Computed values

r²SCAN+rVV10 run on GeSe (P4/nmm), lattice parameters set to GeS values finished: max. Γ phonon freq. (computed cell) = 106.1 cm^-1
SOGGA11 run on Sr3PbS (Pm-3m) finished: max. Γ phonon freq. (computed cell) = 248.6 cm^-1
rVV10 run on OsHBr6 (C2/m), at 2 GPa finished: max. Γ phonon freq. (computed cell) = 918.8 cm^-1, maximum local spin moment = 1.369 Bohr magnetons
CHGNet 0.3.0+D3(BJ) (machine-learned potential) run on Na2AuCoO4 (Cm), +1.5% biaxial strain in the (100) plane (remark: doubtful: it relaxed to a cell whose proportions differ from the given one's by over 8%) finished: max. Γ phonon freq. (computed cell) = 525.2 cm^-1, total energy per atom referenced to zero strain = 1.500 meV per atom, average in-plane normal stress (+ tensile, − compressive) = 1.193 GPa
PET-OMAD-S (machine-learned potential) run on LaLuZrGa2 (F222) finished: max. Γ phonon freq. (computed cell) = 208.4 cm^-1, ΔE_mix vs. I4/mmm LaLu2Ga2 and I4/mmm LaZr2Ga2 = 62.29 meV per atom
PBEsol run on Si6CSn5 (C2) finished: max. Γ phonon freq. (computed cell) = 649.2 cm^-1
r2SCAN run on ZrTi2Pt3GeSi2 (Cm) finished: max. Γ phonon freq. (computed cell) = 352.7 cm^-1, ΔE_mix vs. Imm2 Ti3Pt3GeSi2 and Imm2 Zr3Pt3GeSi2 = 11.81 meV per atom
r2SCAN run on FeO (Cmc21), on the lattice of MnO finished: max. Γ phonon freq. (computed cell) = 448.8 cm^-1, maximum local spin moment = 3.375 Bohr magnetons; vs measured: FeO (Fm-3m): ordered moment 4.03 μB (for Fe, for the composition Fe₀.₉₉O, at 8 K, by neutron diffraction, on a powder)
r²SCAN+D3(BJ) run on InCl2Br (Cm) finished: max. Γ phonon freq. (computed cell) = 274.3 cm^-1
PET-OMAD-S (machine-learned potential) run on BaCaNiSbO6 (F-43m) finished: max. Γ phonon freq. (computed cell) = 650.7 cm^-1
r²SCAN+D3(BJ) run on ordered GeS0.5Te1.5 (Cm) finished: max. Γ phonon freq. (computed cell) = 382.7 cm^-1
MACE-MPA-0 (machine-learned potential) run on NiRh3Al6 (Amm2) finished: max. Γ phonon freq. (computed cell) = 370.5 cm^-1